Computed values

| compound | symmetry | system | functional | remark | result | expt. |
|---|---|---|---|---|---|---|
| Cr<sub>4</sub>MgCoO<sub>8</sub> | F-43m, No. 216 | - | HSE03 | not the ground state | total magnetic moment per atom 1.07 Bohr magnetons per atom | - |
| HgZn3Te4 | P3m1 | +3% biaxial strain in the (11-20) plane, other dimensions held | Stillinger-Weber (force field) | - | strain-induced change in total energy 18.55 meV/atom; ⟨σ<sub>∥</sub>⟩ (tension positive) 3.237 GPa | - |
| SrRuO3 | Pm-3m | at 10 GPa | PBEsol | - | a-axis length 3.850 Å; crystal density 6.888 g/cc; average distance from each atom to its closest neighbor 2.084 Å | SrRuO3 (orthorhombic, Pnma) at ambient pressure: density = 6.484 g/cm³ |
| ZrSnS2Se2 | - | sheet | HSE06 | doubtful: the step to a band edge, which was taken from another method's bands, may not hold here | calculated band gap E<sub>g</sub> 0.19 eV | - |
| AlNaCs<sub>2</sub>Cl<sub>6</sub> | Fm-3m, No. 225 | - | PBEsol | - | calculated band gap E<sub>g</sub> 4.06 eV | - |
| Zn<sub>4</sub>Ca<sub>3</sub>As<sub>4</sub> | Immm, No. 71 | - | MACE-MPA-0 (machine-learned potential) | - | atomic volume 21.2 Å³/atom | - |
| AsSbSe<sub>2</sub>Te | R3m, No. 160 | - | LDA | - | atomic volume 24.8 Å³/atom | - |
| InBaRbP<sub>2</sub> | P-4m2, No. 115 | - | LDA | doubtful | electronic density of states near the Fermi level (within about 0.2 eV) 0.174 states/eV per atom | - |
| Fe<sub>4</sub>ScGd | F-43m, No. 216 | - | MACE-MPA-0 (machine-learned potential) | not the ground state | modulus of rigidity (Hill average) 42.76 GPa; isotropic Young's modulus in the Voigt–Reuss–Hill (VRH) scheme 113.1 GPa; C<sub>11</sub> 156.8 GPa; C<sub>12</sub> 81.04 GPa; C<sub>44</sub> 46.35 GPa | - |
| Pd3Ni4Ge4Si | I4mm | +2% biaxial strain in the (001) plane, other dimensions held | r2SCAN | - | average distance from each atom to its closest neighbor 2.431 Å; shortest Pd nearest-neighbour distance 2.415 Å; largest Pd–ligand distance in the first coordination shell 2.780 Å | - |
| SnZnCu<sub>2</sub>Se<sub>4</sub> | Aem2, No. 39 | - | PBE | - | atomic volume 24.2 Å³/atom | SnZnCu2Se4 (I-42m): volume = 22.93 Å³/atom (diffraction) |
| HfMnO<sub>3</sub> | R3c, No. 161 | ε<sub>biax</sub> = +1.5% in the (0001) plane, all other strains zero | SevenNet-l3i5 (machine-learned potential) | - | strain-induced change in total energy 6.969 meV/atom; ⟨σ<sub>∥</sub>⟩ (tension positive) 5.870 GPa | - |